Ru2YbP2 (space group I4/mmm, tetragonal), neutral Yb vacancy, 25-atom simulation cell, with respect to the elemental phases by DFT-HSE06 (remark: doubtful: it includes the strain energy of another functional's geometry) → defect formation energy 3.26 eV
(100)-oriented AgAuMg2Ba surface (space group I4mm, tetragonal), 4.5 Å thick layer by r2SCAN+SOC (remark: doubtful) → density of states within about 0.2 eV of the Fermi level 0.504 states/eV per atom
scheelite-type CaMoO4 (space group I41/a), Ba substituting for Ca, 1 in 8 by DFT-HSE06 → computed widest gap near the Fermi level 5.128 eV, computed gap between filled and empty levels 5.128 eV [lab value: undoped CaMoO4 (tetragonal scheelite, I41/a): band gap 3.79 eV (powder, UV-vis diffuse reflectance)]
Ga6P5Sb (space group P3m1, trigonal), neutral Ga vacancy (site 5 of 6), 48-atom simulation cell, with respect to the elemental phases by r2SCAN+rVV10 (remark: doubtful) → defect formation energy 3.55 eV